{"compound": "Ga6PAs5", "space_group": "Cm", "system": "(010) surface, film thickness 17.9 Å", "method": "HSE06@PBE", "theoretical bandgap [eV]": 1.5}
{"compound": "zirconium monosulfide", "space_group": "P4/nmm", "system": "Mg-on-Zr substitution, 25% Mg substitution", "method": "r²SCAN", "cell length a [Å]": 3.567, "c [Å]": 5.737, "average distance from the dopant site to its 6 nearest neighbors [Å]": 2.675, "change in average atomic volume [%]": 1.414}
{"compound": "La4Rh4InGa", "space_group": "C2/m", "method": "SevenNet-l3i5 (machine-learned potential)", "volume per atom [Å³ per atom]": 23}
{"compound": "lithium yttrium tungstate", "space_group": "P2/c", "system": "Cu-on-Li substitution, on 1 of 4 sublattice sites", "method": "HSE06", "theoretical largest eigenvalue gap in the neighborhood of the Fermi level [eV]": 2.465, "theoretical HOMO-LUMO gap [eV]": 2.465}
{"compound": "niobium diselenide", "space_group": "P6_3/mmc", "system": "Pt-on-Nb substitution (site 2 of 2), on 1 of 16 sublattice sites", "method": "optB86b-vdW", "remark": "doubtful: the cells may differ in a second way, such as a distortion that only some of them made, so their differences needn't come from the stated change", "DOS near EF (about ±0.4 eV) [states/eV per atom]": 0.531}
{"compound": "GeCu2O4", "space_group": "Fddd", "method": "HSE06", "remark": "not the ground state", "highest spin magnetic moment among all atomic sites [Bohr magnetons]": 0.761, "lab value": "GeCu2O4 (I41/amd): ordered moment 0.89 μB (for Cu, roughly, at 2 K, by neutron diffraction, on a powder)"}
{"compound": "Pd5HgP", "space_group": "P4/mmm", "method": "optB88-vdW", "DOS near EF (about ±0.4 eV) [states/eV per atom]": 0.419}
{"compound": "Ti3Ta4SiC4", "space_group": "P3m1", "system": "neutral Ta-on-Ti antisite (site 3 of 3), simulation box of 48 atoms", "method": "HSE06", "DOS near EF (about ±0.4 eV) [states/eV per atom]": 0.391}
{"compound": "MgScCu2Ga2", "space_group": "P-3m1", "system": "(11-20) surface, film thickness 10.6 Å", "method": "r2SCAN+D3(BJ)", "E_vac − EF [eV]": 4.2}
{"compound": "Sr2Pd2Ga", "space_group": "Fdd2", "method": "SG4", "DOS near EF (about ±0.2 eV) [states/eV per atom]": 0.524}
{"compound": "indium sulfide", "space_group": "Pbam", "method": "r2SCAN+D3(BJ)", "cell length a [Å]": 9.564, "cell length b [Å]": 13.19, "c [Å]": 3.796}
{"compound": "KLiCdO2", "space_group": "C2/m", "method": "SevenNet-l3i5 (machine-learned potential)", "elastic Debye temperature θD [K]": 291.3}
{"compound": "orthorhombic silver indium sulfide", "method": "HSE06", "theoretical smallest direct gap [eV]": 1.659, "lab value": "band gap 1.98 eV (300 K, polarized electroreflectance)"}
{"compound": "MnGa12", "space_group": "Im-3", "system": "(001) surface, 11.2 Å film", "method": "HSE06", "theoretical bandgap [eV]": 0.0}
{"compound": "ScRh6As4", "space_group": "P-6m2", "system": "neutral As vacancy (9-fold site), 33-atom cell, from the pure elements", "method": "SCAN", "remark": "doubtful: it includes the strain energy of another functional's geometry", "energy of formation [eV]": 3.0}
{"compound": "Heusler Co2MnGa", "space_group": "Fm-3m", "system": "Al-on-Mn substitution, on 1 of 8 sublattice sites", "method": "r²SCAN", "DOS near EF (about ±0.4 eV) [states/eV per atom]": 0.784, "spin polarisation in the vicinity of the Fermi level [%]": 5.85, "total magnetic moment per cell [Bohr magnetons]": 32.2, "highest spin magnetic moment among all atomic sites [Bohr magnetons]": 3.102}